Calculated properties

1. Pd₂CaBaO₆ (Amm2, orthorhombic): r2SCAN+D3(BJ) volume 12 Å^3/atom
2. Si$_{2}$CSn (#42), under biaxial strain of +1.2% in the (001) plane: PET-MAD-S 1.6 (machine-learned potential) volume 19 Å^3/atom
3. D03 AlCu$_{3}$, under biaxial strain of -1% in the (111) plane: r²SCAN unit-cell edge length a 5.753 Å, theoretical density 7.593 g/cc, average nearest-neighbor distance ⟨d$_{NN}$⟩ 2.483 Å, min. Cu–1NN distance 2.483 Å, maximum distance from Cu to its first-shell neighbors 2.516 Å, strain perpendicular to the (111) plane 0.470 %; vs experiment: unstrained AlCu3 (β1, BiF3 type, Fm-3m): a = 5.84 Å (listed for 300-600 C)
4. NaLiSc2Te4 (I-4): HSE06+BSE exciton binding energy (lowest direct state) 0.687 eV, optical gap (lowest bright exciton) 2.283 eV
5. PbMg$_{2}$SiP$_{4}$ (#82): PBEsol effective mass of electrons 0.34 m_0
6. Al$_{5}$InPAs$_{5}$ (#25), pressurized to 4 GPa: HSE06 calculated band gap 1.9 eV
7. BaSrCdAs2 (Cmc21), -2% biaxial strain in the (001) plane: HSE06 calculated direct band gap 1.194 eV, strain energy per atom 6.883 meV/atom, mean in-plane stress σ$_{∥}$ (positive = tensile) -1.832 GPa
8. BeCs$_{4}$As$_{2}$ (#166): DD-PBE0+SOC calculated band gap 2.0 eV
9. AlZn$_{3}$Sr (#107): PET-OMat-S (machine-learned potential) arithmetic mean of the Voigt and Reuss shear moduli 16.38 GPa, polycrystalline Young's modulus (Hill) 43.75 GPa, elastic stiffness constant C$_{11}$ 75.17 GPa, elastic stiffness constant C$_{12}$ 13.46 GPa, elastic stiffness constant C$_{13}$ 41.89 GPa, elastic stiffness constant C$_{33}$ 58.07 GPa
10. Ca$_{2}$ClFAt$_{2}$ (#115): HSE06+D3 max. Γ phonon freq. (computed cell) 290.0 cm^-1
11. ScPO$_{4}$ (#65): PBEsol (remark: doubtful) low-frequency dielectric constant 25
12. CdHgZn2Se4 (P3m1): B3LYP calculated direct band gap 1.280 eV
13. TlAgSe$_{2}$ (#166): MACE-MPA-0 (machine-learned potential) lowest Γ-point phonon frequency excluding acoustic modes (imaginary reported as negative) 30.11 cm^-1
14. LuCaSeS (#160): PBEsol Debye temperature Θ$_{D}$ from the average sound velocity 331.8 K
15. Pd$_{3}$Ru (#221): r²SCAN volume 15 Å^3/atom
16. IrCsSe$_{2}$ (#194): PET-MAD-S 1.6 (machine-learned potential) lowest Γ-point phonon frequency excluding acoustic modes (imaginary reported as negative) 29.14 cm^-1
17. PbSr$_{2}$Se$_{3}$ (#164): PBEsol lowest Γ-point phonon frequency excluding acoustic modes (imaginary reported as negative) 47.40 cm^-1, directionally averaged lattice thermal conductivity κ$_{L}$ at 300 K 1.940 W/(m K), lattice thermal conductivity perpendicular to the c axis at 300 K 1.976 W/(m K), phonon thermal conductivity along the c-axis at 300 K 1.869 W/(m K), lattice thermal conductivity (κ$_{xx}$ + κ$_{yy}$ + κ$_{zz}$)/3 at 300 K with one isotope per element 1.957 W/(m K)
18. Sc$_{2}$Sn$_{2}$Te$_{5}$ (#164): rVV10 ΔE$_{f}$ -0.7 eV per atom
19. Cs$_{2}$TeO$_{4}$ (#121), using the Rb$_{2}$TeO$_{4}$ cell parameters: HSE06 calculated direct band gap 4.995 eV
20. MoW (#11): r2SCAN+SOC calculated band gap 0.0 eV
21. MgTe (#160), under biaxial strain of -0.5% in the (0001) plane: MS2 calculated direct band gap 3.136 eV; vs experiment: unstrained MgTe (F-43m): band gap 3.5 eV (quoted in the Experimental column of Table 1)
22. RuTa$_{3}$ (#123): r²SCAN phonon-induced electrical resistivity parallel to the basal plane at 300 K 6.946 μΩ-cm, c-axis resistivity due to electron-phonon scattering at 300 K 12.29 μΩ-cm, λ$_{e}$-ph 0.203, electronic MFP λ$_{e}$ (T = 300 K) 17.20 nm
23. Zn$_{3}$MgSe$_{4}$ (#6), using the MgZn$_{3}$S$_{4}$ cell parameters: HSE06 calculated band gap 3.2 eV
24. YbMg₂Sb₂ (P-3m1): PBEsol (remark: without LO-TO splitting) maximum zone-center phonon frequency (no LO-TO splitting) 240 cm^-1
25. Ga$_{4}$Te$_{3}$Se$_{3}$ (#1): PBEsol calculated band gap 1.1 eV
26. SiC (#38): LDA density of states within about 0.2 eV of the Fermi energy 0.262 states/eV per atom
27. Cd$_{3}$MnO$_{4}$ (#47): r²SCAN (remark: not the ground state) net magnetization 0.6 Bohr magnetons per atom
28. epsilon-Bi2O3 (Pccn), +1.5% biaxial strain in the (100) plane: HSE06 calculated band gap 3.3 eV; vs experiment: unstrained Bi2O3 (α, monoclinic, P21/c): band gap 2.8 eV
29. Zn$_{3}$Mg$_{3}$S$_{5}$Se (#156): PET-OMAD-S (machine-learned potential) lowest Γ-point phonon frequency excluding acoustic modes (imaginary reported as negative) 31.93 cm^-1, directionally averaged lattice thermal conductivity κ$_{L}$ at 300 K 9.191 W/(m K), lattice thermal conductivity perpendicular to the c axis at 300 K 10.82 W/(m K), phonon thermal conductivity along the c-axis at 300 K 5.938 W/(m K), lattice thermal conductivity (κ$_{xx}$ + κ$_{yy}$ + κ$_{zz}$)/3 at 300 K with one isotope per element 9.528 W/(m K)
30. LaLuIr4B4N2 (Cmmm): HISS density of states within about 0.4 eV of the Fermi energy 0.094 states/eV per atom, arithmetic mean of the Voigt and Reuss shear moduli 110.3 GPa, polycrystalline Young's modulus (Hill) 290.6 GPa, max. Γ phonon freq. (computed cell) 1163 cm^-1, Voigt-Reuss-Hill Poisson ratio ν$_{VRH}$ 0.318, polycrystalline longitudinal sound velocity 5.620 km/s
31. Sn$_{2}$Rh$_{3}$Ba (#191): r²SCAN (remark: doubtful: the k-mesh, or the interpolation on it, may be too coarse) density of states within about 0.2 eV of the Fermi energy 0.305 states/eV per atom
32. Pb$_{3}$ZrSr$_{4}$O$_{12}$ (#2), ε$_{biax}$ = +1.6% in the (010) plane, all other strains zero: PBEsol (remark: without LO-TO splitting) maximum zone-center phonon frequency (no LO-TO splitting) 648 cm^-1